Task: estimate the r²SCAN result for 1T-PdSe2 (P-3m1, #164).
Answer: average volume per atom 20.5 Å³/atom
As measured, PdSe2 (Pbca) has a volume of 21.20 Å³/atom (diffraction).

Task: estimate the PBEsol result for Zn5S4Te (P3m1, #156) (ε_[1-100] = -1%, uniaxial).
Answer: average volume per atom 20.7 Å³/atom

Task: estimate the r²SCAN result for MgIrZn (I4mm, #107).
Answer: average volume per atom 14.8 Å³/atom

Task: estimate the r²SCAN result for ZnSiAs2 (R3m) (at 1.5 GPa).
Answer: average volume per atom 21.3 Å³/atom

Task: estimate the r²SCAN result for Pt2Fe7 (P-31m, #162) (remark: doubtful: the cells may be in different spin or electronic states, so their differences needn't come from the stated change).
Answer: average volume per atom 13.1 Å³/atom

Task: estimate the PET-OMat-S (machine-learned potential) result for Cd2Zn3Se3Te2 (R3m, #160) (biaxial ε_∥ = +1%, (11-20) plane).
Answer: average volume per atom 28.8 Å³/atom

Task: estimate the HSEsol result for CsLaHgBr6 (P312) (at 1 GPa).
Answer: average volume per atom 37.9 Å³/atom

Task: estimate the r²SCAN result for Ba2BiNbO6 (R-3, #148).
Answer: average volume per atom 15.8 Å³/atom

Q: What does PBEsol give for LaZrAg2Sb2 (P-3m1, #164)?
A: The average volume per atom is 22.9 Å³/atom.

Q: What does r²SCAN give for KBO2 (I-42d, #122)?
A: The average volume per atom is 10.0 Å³/atom.
Measurements on KBO2 (R-3c) find a volume of 14.37 Å³/atom (diffraction).

Q: What does HISS give for Cu4Zr2Se3S3 (Cm, #8)?
A: The average volume per atom is 20.4 Å³/atom.

Q: What does PET-OMat-S+D3(BJ) (machine-learned potential) give for K2TlVSe4 (I-42m, #121) (ε_[001] = -2%, uniaxial)?
A: The average volume per atom is 28.9 Å³/atom.